Calculations on Ti2RuRh (P4/mmm) with DFT-r2SCAN yield an atomic volume of 15 Å^3/atom.
With DFT-r2SCAN, we obtain for La2VN3 (Immm) an atomic volume of 15 Å^3/atom.
With DFT-r2SCAN, we obtain for MgHfIrPt (F-43m) an atomic volume of 17 Å^3/atom.
Calculations on AcTl3 (Pm-3m) with DFT-r2SCAN yield an atomic volume of 31 Å^3/atom.
With r²SCAN+rVV10, we obtain for Cs2ThI2Br4 (I4/mmm) an atomic volume of 41 Å^3/atom.
With r²SCAN+rVV10, we obtain for C12H11NO7 (P-1) an atomic volume of 10 Å^3/atom.
Calculations on ZrPdCuGa (F-43m) with DFT-r2SCAN yield an atomic volume of 16 Å^3/atom.
With DFT-r2SCAN, we obtain for Li2MgPuS4 (P2/m) an atomic volume of 19 Å^3/atom.
Calculations on InGeF5 (C2/m) with r²SCAN+rVV10 yield an atomic volume of 15 Å^3/atom.
With DFT-r2SCAN, we obtain for NaYRuH6 (F-43m) an atomic volume of 10 Å^3/atom.
Calculations on Ca2Hf3S8 (C2/m) with DFT-r2SCAN yield an atomic volume of 24 Å^3/atom.
Calculations on YNiGaAl3 (Cmcm) with DFT-r2SCAN yield an atomic volume of 17 Å^3/atom.
With DFT-r2SCAN, we obtain for RbTl3F6 (P21/c) an atomic volume of 20 Å^3/atom.
With DFT-r2SCAN, we obtain for AgScSe2 (P-421m) an atomic volume of 22 Å^3/atom.
Calculations on LaYAg (I4mm) with DFT-r2SCAN yield an atomic volume of 29 Å^3/atom.
With DFT-r2SCAN, we obtain for Sc8Fe2Pd (C2/m) an atomic volume of 21 Å^3/atom.
Calculations on Mg6Bi2PN (Fm-3m) with DFT-r2SCAN yield an atomic volume of 20 Å^3/atom.
Calculations on Ni5P2 (Ibam) with DFT-r2SCAN yield an atomic volume of 11 Å^3/atom.
Calculations on Cs3Rb5H8 (R-3m) with r²SCAN+rVV10 yield an atomic volume of 28 Å^3/atom.
With DFT-r2SCAN, we obtain for Dy5Ga3 (I4/mcm) an atomic volume of 25 Å^3/atom. Measurements on it find a volume of 25.57 Å³/atom (diffraction).
With DFT-r2SCAN, we obtain for Sr3Ge5 (Cmcm) an atomic volume of 26 Å^3/atom.
Calculations on Sc2Hf2Zr (Cmcm) with DFT-r2SCAN yield an atomic volume of 24 Å^3/atom.
Calculations on Y2InCl7 (Pnma) with r²SCAN+rVV10 yield an atomic volume of 27 Å^3/atom. In the lab, Y2InCl7 (Pnma) shows a volume of 27.73 Å³/atom (diffraction).
With DFT-r2SCAN, we obtain for Y2Ge (P-62m) an atomic volume of 26 Å^3/atom.